Simulation summary

[r2SCAN meta-GGA] orthorhombic Pd3Ni3Cd2 (space group Pmmm, orthorhombic): bulk modulus K = 151 GPa
[SevenNet-l3i5 (machine-learned potential)] tetragonal V3B2 (space group P4/mbm, tetragonal): cell volume per atom = 10 Å3/atom [experimental value: volume = 10.02 Å³/atom (diffraction)]
[r2SCAN meta-GGA] cubic potassium hexachlorotantalate(IV) (space group Fm-3m, cubic), under biaxial strain of +0.5% in the (110) plane: cell volume per atom = 27 Å3/atom [experimental value: unstrained K2TaCl6 (Fm-3m): volume = 27.72 Å³/atom (293 K, diffraction)]
[r2SCAN meta-GGA] trigonal AuScSe2 (space group P3m1, trigonal) (remark: without LO-TO splitting): ω_max(Γ) = 261 1/cm
[r2SCAN meta-GGA] CoRh3Sb4P4 (space group P1): cell volume per atom = 18 Å3/atom
[EAM (force field)] orthorhombic FeCoNi5 (space group Imm2, orthorhombic) (remark: without LO-TO splitting): ω_max(Γ) = 309 1/cm
[PET-MAD-S 1.6 (machine-learned potential)] tetragonal Pd6AuLi (space group P4/mmm, tetragonal): softest optical mode frequency at q = 0 (negative if unstable) = 86.03 1/cm
[DFT (PBEsol)] orthorhombic NbIr2Rh (space group Cmcm, orthorhombic): cell volume per atom = 14 Å3/atom
[AM05] hexagonal SrHSeBr (space group P63mc, hexagonal): calculated band gap Eg = 3.2 eV
[r2SCAN meta-GGA] tetragonal Pb3CdSe4 (space group I4/mmm, tetragonal), external pressure of 4 GPa (remark: doubtful: the gap is so narrow that the bands may be crossed or inverted): calculated lowest direct bandgap = 0.344 eV
[DFT-LDA] CoNi (space group R-3m): near-Fermi-level density of states (DOS, window half-width ≈ 0.2 eV) = 1.131 states/eV per atom, ⟨vF⟩ = 3.306 10⁵ m/s, spin polarisation of the electronic states near the Fermi level = -70.41 %, maximum atom-resolved spin moment = 1.605 μB [experimental value: CoNi (Fm-3m): ordered moment = 1.8 μB (for Co, neutron diffraction)]
[DFT (PBEsol)] tetragonal SnZn3Se4 (space group I4/mmm, tetragonal): cell volume per atom = 20 Å3/atom
[HSE06 hybrid DFT] trigonal SbNi8CuSn2 (space group P3m1, trigonal): near-Fermi-level density of states (DOS, window half-width ≈ 0.4 eV) = 0.417 states/eV per atom
[r2SCAN meta-GGA] MnPtNiGa (space group F-43m) (remark: doubtful: it includes the strain energy of another functional's geometry): heat of formation = -0.5 eV per atom
[HSE06 hybrid DFT] Ga2TeSe4 (space group I4/m), +2% uniaxial strain along [001]: conduction-band effective mass = 0.24 m_0
[r2SCAN meta-GGA] InGa2Al3Sb6 (space group R3): conduction-band effective mass = 0.07 m_0
[r²SCANh] tetragonal BaSnCl4 (space group P4/mmm, tetragonal): cell volume per atom = 30 Å3/atom
[HSE06 hybrid DFT] Pb2CrWO6 (space group Fm-3m), +1.6% uniaxial strain along [110], other dimensions held: total magnetic moment per atom = 0.2 Bohr magnetons per atom
[DFT (PBEsol)] orthorhombic Ta4ReWMnFe (space group Pmm2, orthorhombic): heat of formation = -0.2 eV per atom
[r2SCAN meta-GGA] tetragonal CaScSb2 (space group I4/mmm, tetragonal), under biaxial strain of +2.4% in the (001) plane (remark: doubtful): total energy per atom referenced to zero strain = 8.899 meV per atom
[AM05] In2Ga2PSb3 (space group P4mm) (remark: doubtful: the cells may differ in a second way, such as a distortion that only some of them made, so their differences needn't come from the stated change): near-Fermi-level density of states (DOS, window half-width ≈ 0.2 eV) = 0.524 states/eV per atom
[r2SCAN meta-GGA] tetragonal Ta3Mo5 (space group P4/mmm, tetragonal): heat of formation = -0.2 eV per atom
[DFT (PBEsol)] tetragonal Ru12AlSi3 (space group P4/mmm, tetragonal): cell volume per atom = 13 Å3/atom
[PBEsol+DMFT] MgCoIrSn (space group F-43m), +3% biaxial strain in the (110) plane: calculated band gap Eg = 0.0 eV
[SevenNet-l3i5 (machine-learned potential)] tetragonal MnAu7 (space group I4/mmm, tetragonal): heat of formation = 0.0 eV per atom
[HSE06+SOC] Cs3TbF6 (space group Fm-3m): total magnetic moment per atom = 0.6 Bohr magnetons per atom
[GAM] orthorhombic TiMo5 (space group Cmmm, orthorhombic): near-Fermi-level density of states (DOS, window half-width ≈ 0.2 eV) = 0.474 states/eV per atom
[HSE06 hybrid DFT] orthorhombic Gd4PtHg2Ga (space group Pmmm, orthorhombic): near-Fermi-level density of states (DOS, window half-width ≈ 0.2 eV) = 0.551 states/eV per atom, spin polarisation of the electronic states near the Fermi level = 24.23 %, maximum atom-resolved spin moment = 7.177 μB
[DFT (PBEsol)] monoclinic WTiV2O8 (space group Cm, monoclinic): near-Fermi-level density of states (DOS, window half-width ≈ 0.4 eV) = 0.389 states/eV per atom, spin polarisation of the electronic states near the Fermi level = 36.24 %, maximum atom-resolved spin moment = 1.652 μB
[BEEF-vdW] delta-NbNi3, sheared by +0.75% between the [010] and [100] axes: calculated band gap Eg = 0.0 eV
[DFT-LDA] Na2AuBi (space group Cmcm) (remark: doubtful: it includes the strain energy of another functional's geometry): heat of formation = -0.4 eV per atom
[DFT (PBEsol)] CePtIn2 (space group Cmcm): total magnetic moment per atom = 0.1 Bohr magnetons per atom